formula & space group & case & method & volume [Å³ per atom] & experiment \\
\hline
TiMoTe4 & Pmn21 & - & rev-vdW-DF2 & 26 & - \\
RbAlO2 (rubidium aluminate) & Pna21, orthorhombic & -2% (001) biaxial strain & SevenNet-l3i5+D3(BJ) (machine-learned potential) & 15 & unstrained RbAlO2 (Fd-3m): volume 15.47 Å³/atom (diffraction) \\
ordered Hf0.5Zr0.5O2 & Pban, orthorhombic & - & PET-OMAD-S (machine-learned potential) & 11 & - \\
AlInGa2O6 & P-3m1 & - & PBE & 11 & - \\
2H-gallium monophosphide & - & - & WC & 20 & GaP (F-43m): volume 20.24 Å³/atom (diffraction) \\
Zn2GaAl3O8 & Cm & +1.6% biaxial strain in the (100) plane & SevenNet-0 (machine-learned potential) & 11 & - \\
Al1 As1 Ga1 N1 & P3m1, trigonal & -1% (0001) biaxial strain & PET-OMAD-S (machine-learned potential) & 16 & - \\
VHf2IrO8 & Imm2 & at 10 GPa & PBEsol & 11 & - \\
Zr4CN3 & Cmmm & - & PET-OMAD-S (machine-learned potential) & 12 & - \\
4H-germanium & P63/mmc, hexagonal & - & LDA & 22 & Ge (Fd-3m): volume 22.63 Å³/atom (298 K, diffraction) \\
Si4CGe3 & Amm2 & +3% uniaxial strain along [100] & PET-OMAD-S (machine-learned potential) & 18 & - \\
Cd1 O3 Sn2 & C2/m, monoclinic & +2.4% [010] uniaxial strain & PBE & 19 & - \\
Hf2ZrTiO8 & P-4m2 & +2.4% biaxial strain in the (001) plane & LDA & 13 & - \\
Al1 B4 N3 P2 & Cm, monoclinic & - & GFN1-xTB (tight binding) & 13 & - \\
Hf5 Ta1 & P-62m, hexagonal & - & PBE & 22 & - \\
ordered InP0.8Sb0.2 & I-4m2, tetragonal & - & PBEsol & 27 & - \\